[hybrid DFT (HSE06)] VPd3 in P63/mmc, +1.5% biaxial strain in the (0001) plane, other dimensions held: computed VBM–CBM gap = 0.00 eV
[DFT-LDA] VCu3 in Pm-3m: incompressibility = 171 GPa
[HLE17] silver zinc gallium sulfide (AgZnGaS3) in No. 8: computed minimum direct energy gap = 1.690 eV
[PET-OMat-S (machine-learned potential)] intermetallic FeCoPt2Ni4 in No. 115: formation enthalpy = -0.12 eV/atom
[SevenNet-l3i5 (machine-learned potential)] intermetallic Ag3Cu2NiIn2 in No. 160: formation enthalpy = 0.03 eV/atom
[vdW-DF2] As5 Ga3 In3 P1 in No. 146: formation enthalpy = -0.23 eV/atom
[PET-OMat-S (machine-learned potential)] calcium beryllium selenide (CaBeSe2) in No. 122: cell volume per atom = 22.6 Å³/atom
[DFT (PBEsol)] europium copper arsenide (EuCuAs) in No. 189: magnetic moment = 2.31 μB per atom; vs experiment: EuCuAs (hexagonal BeZrSi-type, P63/mmc): saturation moment per atom = 2.353 μB (single crystal, in a saturating field, 2 K, magnetometry)
[DFT (PBEsol)] Al4 In2 N3 Sb3 in No. 156: formation enthalpy = -0.26 eV/atom
[DFT (PBEsol)] NbMo2CrN2 in P4mm, +3% biaxial strain in the (001) plane: N(E) within ~0.2 eV of EF = 0.455 states/eV per atom, spin polarization around the Fermi energy = 5.38 %, largest atomic spin magnetic moment = 2.260 μ_B, magnetocrystalline anisotropy energy (positive for an easy axis) = 0.037 meV per atom, magnetocrystalline anisotropy energy density (positive for an easy axis) = 0.484 MJ/m³, atomic orbital magnetic moment (most magnetic element) = -0.045 μ_B
[MACE-MPA-0 (machine-learned potential)] intermetallic MnPt4Pd3 in No. 139: formation enthalpy = -0.20 eV/atom
[GFN1-xTB (tight binding)] ordered In0.5Al0.5P0.25As0.75 in No. 156: cell volume per atom = 24.2 Å³/atom
[BEEF-vdW] palladium lead iodide (PdPbI6) in No. 166: cell volume per atom = 44.9 Å³/atom
[BEEF-vdW] manganese copper nickel telluride (MnCu2NiTe4) in No. 111: N(E) within ~0.4 eV of EF = 0.676 states/eV per atom, largest atomic spin magnetic moment = 3.325 μ_B
[r2SCAN+D3(BJ)] Mo1 Se4 Te2 W2 in No. 156, -0.75% biaxial strain in the (0001) plane: cell volume per atom = 22.4 Å³/atom
[hybrid DFT (HSE06)] AuSn4InSb4 in P2, -1.5% uniaxial strain along [001], other dimensions held (remark: doubtful): N(E) within ~0.2 eV of EF = 0.419 states/eV per atom
[LDA (VWN)] intermetallic HfNi2Al5 in No. 139, -3% biaxial strain in the (001) plane: N(E) within ~0.2 eV of EF = 0.269 states/eV per atom
[DFT (r2SCAN)] SrSi2-type barium disilicide: cell volume per atom = 25.5 Å³/atom; vs experiment: BaSi2 (P-3m1): volume = 25.20 Å³/atom (diffraction)
[DFT (PBEsol)] Ta8Hg in I4/mmm, +1.6% uniaxial strain along [110]: N(E) within ~0.2 eV of EF = 0.841 states/eV per atom, strain energy = 2.820 meV per atom, uniaxial stress (tension positive) = 3.234 GPa
[DFT (PBE)] potassium barium iron arsenide (KBa2Fe6As6) in No. 12: computed gap between occupied and unoccupied bands at the sampled k-points (may overestimate the band gap, reported as 0 below 0.1 eV) = 0.00 eV
[PET-OMat-S (machine-learned potential)] Mn2Co2Pd2GaAl in P-4m2 (remark: without LO-TO splitting): ω_max(Γ) = 305 cm-1
[DFT (PBEsol)] Cd1 K2 S4 Si1 in No. 121, on the lattice of Ag2CdSiS4: computed minimum direct energy gap = 2.268 eV
[DFT (PBEsol)] NaAg2TlSe2 in P-3m1: Hill shear modulus = 15.04 GPa, VRH Young's modulus = 39.82 GPa, C11 = 91.34 GPa, C12 = 57.15 GPa, C13 = 23.44 GPa, C33 = 29.28 GPa
[TM] Pd12Ag3Sn in P4/mmm: N(E) within ~0.4 eV of EF = 0.893 states/eV per atom
[MACE-MPA-0 (machine-learned potential)] MoPt3 in Pmmn: incompressibility = 279 GPa
[r2SCAN+rVV10] Bi1 Ge2 S5 Sc1 in No. 160: D_calc = 4.536 g/cm^3, average nearest-neighbour interatomic distance = 2.557 Å, a-axis length = 3.755 Å, length of lattice vector c = 50.31 Å
[DFT (PBEsol)] diantimony pentoxide in No. 15: computed minimum direct energy gap = 0.681 eV
[rVV10] C14H30Cl2N4O8 in No. 1, at 3 GPa: a-axis length = 6.487 Å, b = 8.180 Å, length of lattice vector c = 8.283 Å, D_calc = 1.756 g/cm^3, average nearest-neighbour interatomic distance = 1.162 Å, shortest Cl–X distance (X in the first shell) = 1.462 Å; vs experiment: C14H30Cl2N4O8 (P1): a = 6.733, b = 8.652, c = 8.876 Å (single crystal, 298 K, single-crystal XRD, on the paper's own axes)
[hybrid DFT (HSE06)] stannite Cu2MnSnS4 in I-42m: largest atomic spin magnetic moment = 4.361 μ_B; vs experiment: ordered moment = 4.28 μB (single crystal, for Mn, 2 K, single-crystal neutron diffraction)
[vdW-DF2] calcium magnesium fluoride (CaMgF4) in No. 63: cell volume per atom = 13.9 Å³/atom
[hybrid DFT (HSE06)] Hf3Si3N8 in C2: D_calc = 7.535 g/cm^3, average nearest-neighbour interatomic distance = 1.791 Å, a-axis length = 9.259 Å, b = 7.320 Å, length of lattice vector c = 6.574 Å, lattice parameter β (conventional cell) = 133.6 deg
[rev-vdW-DF2] H2 Mg2 O3 in No. 164: incompressibility = 64 GPa